Computed values

ordered In0.5Al0.5P in P-4m2, +2.4% isotropic strain within the (100) plane by PBE+D3(BJ) -> cell volume per atom 23.7 Å^3/atom
KSnSb in P6_3mc by GGA-PBEsol -> cell volume per atom 35.8 Å^3/atom; vs experiment: volume 35.89 Å³/atom (diffraction)
ordered PbS0.5Te0.5 in R-3m by GGA-PBE -> cell volume per atom 31.2 Å^3/atom
WMoCGe in P3m1 by GGA-PBEsol -> cell volume per atom 12.8 Å^3/atom
NaAs3 in R-3m by GGA-PBEsol -> cell volume per atom 33.1 Å^3/atom
AlB2N2P in I-4m2 by r²SCAN+rVV10 -> cell volume per atom 9.3 Å^3/atom
hcp Mg in P63/mmc, at 2 GPa by LAK -> cell volume per atom 21.3 Å^3/atom; vs experiment: Mg (P63/mmc) at ambient pressure: volume 23.24 Å³/atom (diffraction)
WMoCuAl5 in P4/mmm by MACE-MPA-0 (machine-learned potential) -> cell volume per atom 14.3 Å^3/atom
Nb3Ir in Pm-3n by SevenNet-l3i5 (machine-learned potential) -> cell volume per atom 17.4 Å^3/atom; vs experiment: volume 16.92 Å³/atom (diffraction)
rock-salt scandium phosphide by GGA-PBEsol -> cell volume per atom 18.1 Å^3/atom; vs experiment: volume 18.74 Å³/atom (diffraction)
hcp Ca in P63/mmc, started as Cmcm by DFT-LDA -> cell volume per atom 37.7 Å^3/atom; vs experiment: Ca (Fm-3m): volume 43.93 Å³/atom (298 K, diffraction)
theta-TaN in P-6m2, +4.5% uniaxial strain along [0001] by DFT-LDA -> cell volume per atom 10.7 Å^3/atom; vs experiment: unstrained TaN (P-6m2): volume 10.78 Å³/atom (diffraction)
ordered Ta0.5Nb0.5C in P-6m2 by r²SCAN -> cell volume per atom 11.5 Å^3/atom
Cs2RbBiCl6 in Fm-3m by GGA-PBEsol -> cell volume per atom 37.7 Å^3/atom
In3N2P in P3m1 by PET-OMAD-S (machine-learned potential) -> cell volume per atom 18.4 Å^3/atom
bcc vanadium, external pressure of 8 GPa by MEAM (force field) -> cell volume per atom 13.3 Å^3/atom; vs experiment: V (Im-3m) at ambient pressure: volume 13.88 Å³/atom (diffraction)
TiNbCN in I4_1md by GGA-PBE -> cell volume per atom 10.6 Å^3/atom
Mg4PbSi in P4/mmm by LAK -> cell volume per atom 24.2 Å^3/atom
antifluorite dicalcium germanide by GGA-PBEsol -> cell volume per atom 30.0 Å^3/atom; vs experiment: Ca2Ge (P63mc): volume 31.39 Å³/atom (diffraction)
AlB2-type zirconium diboride in P6/mmm by PET-MAD-S 1.6 (machine-learned potential) -> cell volume per atom 10.3 Å^3/atom; vs experiment: volume 10.18 Å³/atom (diffraction)
In2GaPAs2 in I-4m2 by GGA-PBE -> cell volume per atom 26.8 Å^3/atom
NbVC in P3m1 by PET-OMAD-S (machine-learned potential) -> cell volume per atom 12.2 Å^3/atom
LuAuGe in P6_3mc by r²SCAN -> cell volume per atom 19.9 Å^3/atom; vs experiment: volume 19.68 Å³/atom (diffraction)
zinc-blende boron phosphide in F-43m, -3% isotropic strain within the (001) plane by GFN1-xTB (tight binding) -> cell volume per atom 11.5 Å^3/atom; vs experiment: unstrained BP (F-43m): volume 11.68 Å³/atom (diffraction)
boron nitride (BN) in F-43m by RPBE -> cell volume per atom 6.0 Å^3/atom; vs experiment: volume 5.91 Å³/atom (diffraction)
MgZn2O3 in P3m1, +0.5% uniaxial deformation along [0001] by rigid-ion Morse (force field) -> cell volume per atom 11.8 Å^3/atom
Zn3CdS4 in P-43m by GGA-PBEsol -> cell volume per atom 20.5 Å^3/atom
CsLiF2 in P4/mmm by GGA-PBE -> cell volume per atom 22.0 Å^3/atom; vs experiment: CsLiF2 (C2/c): volume 17.88 Å³/atom (diffraction)
ZrWGe2 in P-6m2 by r²SCAN -> cell volume per atom 18.5 Å^3/atom
beryllium (Be) in P6_3/mmc, -2.4% uniaxial deformation along [0001] by MACE-MPA-0 (machine-learned potential) -> cell volume per atom 7.7 Å^3/atom; vs experiment: unstrained Be (P63/mmc): volume 8.11 Å³/atom (diffraction)
indium disilicate (In2Si2O7) in C2/m by DFT-LDA -> cell volume per atom 11.7 Å^3/atom; vs experiment: volume 11.89 Å³/atom (300 K, diffraction)
PbFCl-type CaFCl, -1.5% isotropic strain within the (001) plane by r²SCAN -> cell volume per atom 17.0 Å^3/atom; vs experiment: unstrained CaFCl (P4/nmm): volume 17.23 Å³/atom (diffraction)